Simulation summary

- Ta2CuAu (space group Pmm2, No. 25): r2SCAN V/N 16.3 Å^3/atom
- Ti3Ir2In3 (space group P-62m, No. 189): r2SCAN V/N 17.7 Å^3/atom
- Cs2La2ZrSe6 (space group C2/m, No. 12): r2SCAN+rVV10 V/N 35.8 Å^3/atom
- Zr6CN5 (space group C2/m, No. 12): r2SCAN V/N 12.2 Å^3/atom
- NiRhF4 (space group P-1, No. 2): r2SCAN+U V/N 11.6 Å^3/atom
- BaIr3Zn2 (space group P6/mmm): r2SCAN V/N 18.1 Å^3/atom
- Cs2HgWCl6 (space group R-3m, No. 166): r2SCAN+U+rVV10 V/N 36.0 Å^3/atom
- Ba2CuPO (space group P21/m, No. 11): r2SCAN V/N 23.7 Å^3/atom
- ZrTi6Sn4 (space group R-3m, No. 166): r2SCAN V/N 19.5 Å^3/atom
- Zr2CoRhBi2 (space group Pm, No. 6): r2SCAN V/N 20.9 Å^3/atom
- Y5In2Si2 (space group Cmce, No. 64): r2SCAN V/N 25.8 Å^3/atom
- HgSe (space group P63/m, No. 176): r2SCAN+rVV10 V/N 34.6 Å^3/atom [measured: HgSe (F-43m): volume 28.15 Å³/atom (diffraction)]
- Y3Ir3Al (space group Cmcm, No. 63): r2SCAN V/N 20.6 Å^3/atom
- LaCoGeSi2 (space group I4mm, No. 107): r2SCAN V/N 17.3 Å^3/atom
- Sr2NiAg (space group Amm2, No. 38): r2SCAN V/N 28.5 Å^3/atom
- BaMgCoF7 (space group P21/c, No. 14): r2SCAN+U V/N 12.9 Å^3/atom